[DFT-r2SCAN] MgZrPt6 (space group P4/mmm), neutral Mg vacancy, Mg-rich: formation energy E_f = 3.5 eV
[DFT-r2SCAN] V3Si2O8 (space group Cmce), neutral missing oxygen atom (Va_O): total magnetic moment change ΔM upon vacancy formation = 0.00 μ_B
[DFT-r2SCAN] HfAs2 (hafnium diarsenide) (space group Pnma), helium interstitial (He_i) (remark: in a cell of 24 atoms): binding energy of an extra helium atom to the host lattice = -2.54 eV, excess volume of the cell with one added He atom over the pristine cell = 6.3 Å^3
[an estimate of Ce³⁺'s light (r²SCAN+U ΔSCF and a learned potential's force constants)] viitaniemiite (NaCaAl(PO4)(OH)F2): predicted Stokes shift ΔS of the Ce³⁺ activator = 0.19 eV, estimated PL linewidth of each Ce(III) doublet component at room temperature = 176 meV
[DFT-r2SCAN] Ti9O2N4 (space group C2/m): γ (most stable face and termination) = 1.61 J m⁻², work function ϕ of the energetically favoured termination of the easiest-to-form crystal face = 2.77 eV
[r²SCAN+rVV10] TiSnS3 (space group Pnma): calculated smallest direct band-gap energy Eg,dir = 0.42 eV
[DFT-HSE06] Sr3Ga3Ge2NbO14 (space group P321): net spin moment = 0.0 μB/atom
[DFT-r2SCAN] MgRhSn4 (space group I4/mcm): incompressibility = 70 GPa
[DFT-r2SCAN] β-zirconium monosilicide (space group Cmcm), isolated Tc impurity: ΔH_sol(Tc on Si site) = 0.99 eV, heat of solution of technetium on the silicon sublattice at the solubility limit = 1.87 eV, Tc_Si defect relaxation volume ΔV_rel = 7.4 Å^3, binding energy E_bind of the Tc–vacancy pair (Tc on the Si sublattice) = 0.39 eV
[DFT-r2SCAN] AlZr4N3 (space group P63/mmc), (10-13) surface: surface formation energy = 2.1 J m⁻²
[HSEsol] Rb2KRhCl6 (space group P-3m1): calculated smallest direct band-gap energy Eg,dir = 3.62 eV, density = 2.71 g cm⁻³, energy relative to competing phases = 4 meV per atom
[r²SCAN+rVV10] PtSbS (space group P213): incompressibility = 116 GPa
[DFT-r2SCAN] AlB2-type zirconium diboride, boron interstitial (B_i): excess volume of the cell with one added B atom over the pristine cell = 12.9 Å^3, difference in total cell magnetic moment (with minus without one interstitial B atom) = 0.00 μ_B
[the study of doping limits (r²SCAN, against HSE06's band edges)] Ba2Ta2O7 (space group Cmcm): n-type Fermi-level limit below EC = 0.14 eV, p-type doping limit above the VBM = 2.07 eV
[r²SCAN+rVV10] SbS2 (space group C2/m): rigidity modulus = 17 GPa, modulus of elasticity = 42 GPa
[DFT-HSE06] monoclinic lithium carbonate: ΔHf = -2.0 eV atom⁻¹ [experiment: formation enthalpy -1215.9 kJ/mol (298 K)]
[DFT-r2SCAN] LaFe2AsN (space group Cmcm): incompressibility = 123 GPa
[DFT-r2SCAN] Cr3Si-type Nb3Si, selenium interstitial (Se_i) (remark: with the framework broken): binding energy of an extra selenium atom to the host lattice = -2.00 eV
[RPBE] CuZnAuSiSe2S2 (space group P21), (100) surface: H adsorption energy (RPBE) = 0.86 eV
[DFT-r2SCAN] GaCr(BO3)2 (space group R-3): rigidity modulus = 123 GPa, modulus of elasticity = 309 GPa
[r²SCAN+U] BaSr11Co6Si12O42 (space group P1): ΔHf = -3.0 eV atom⁻¹
[DFT-r2SCAN] Y8Rh5C12 (space group C2/m): rigidity modulus = 62 GPa, modulus of elasticity = 159 GPa
[DFT-r2SCAN] Eu3H (space group P63/mcm), (11-21) surface: H2 adsorption energy ΔE_ads in the molecular state from r2SCAN = -0.23 eV
[DFT-r2SCAN] Pd2Te (space group Pnma), carbon interstitial (C_i): binding energy of an extra carbon atom to the host lattice = -3.00 eV, excess volume of the cell with one added C atom over the pristine cell = 11.5 Å^3, difference in total cell magnetic moment (with minus without one interstitial C atom) = 0.00 μ_B